With PBE0, we obtain for Ge3 Si1 in P-4m2, tetragonal ((001)-plane biaxial strain: +3%) a calculated band gap of 1.1 eV.
With DFT (PBEsol), we obtain for Co6 Ta1 W1 in P-6m2, hexagonal a calculated band gap of 0.0 eV.
With HSE06@PBE, we obtain for antifluorite Rb2Se in Fm-3m (-2.25% biaxial strain in the (001) plane, other dimensions held) a calculated band gap of 2.7 eV.
With WC, we obtain for RuCu2Al in F-43m (on the lattice of NiCu2Al) a calculated band gap of 0.0 eV.
Calculations on NaScS2 in R-3m with HSE06 hybrid DFT yield a calculated band gap of 2.7 eV.
Calculations on ZrWAlC in P63mc with r2SCAN meta-GGA yield a calculated band gap of 0.0 eV.
Calculations on alpha-LiAlO2 in R-3m, rhombohedral (uniaxial [0001] strain of -4.5%) with HSE06@PBE yield a calculated band gap of 8.4 eV.
With GW (G0W0 from PBEsol), we obtain for wurtzite BeTe in P63mc a calculated band gap of 3.0 eV. When BeTe (F-43m) is measured, the band gap is 2.8 eV (indirect).
With DFT (PBEsol), we obtain for Li1 Te2 Y1 in R-3m, rhombohedral a calculated band gap of 0.7 eV.
With GW (G0W0 from PBE), we obtain for rock-salt SrS in Fm-3m a calculated band gap of 4.0 eV. When it is measured, the band gap is 4.32 eV (an indirect gap, at an unstated temperature).
Calculations on Ti2CS in P63/mmc with DFT (PBE) yield a calculated band gap of 0.0 eV. Measurements on it find a band gap of 0 eV (MAX phase, a metal, no gap).
Calculations on S2 Tl1 Y1 in R-3m, rhombohedral (in the unit cell of KYS2) with rVV10 yield a calculated band gap of 1.4 eV.
With DFT (PBEsol), we obtain for Al5 Ru1 W2 in P4/mmm, tetragonal a calculated band gap of 0.0 eV.
With LDA (VWN), we obtain for C3 Hf1 Ti2 in I4/mmm, tetragonal a calculated band gap of 0.0 eV.
With r2SCAN meta-GGA, we obtain for B1 In1 N2 in P-4m2, tetragonal (-3% biaxial strain in (001), no Poisson relaxation) a calculated band gap of 1.2 eV.
Calculations on Al1 In1 P2 in P3m1, trigonal ((0001)-plane biaxial strain: -1.5%) with GW (G0W0 from PBE) yield a calculated band gap of 2.0 eV. Experimentally, Al0.5In0.5P (alloy, F-43m) has a smallest direct gap of 2.61 eV (film, 6e+17 carriers per cm³, p-type cladding layer in laser structure, photoreflectance).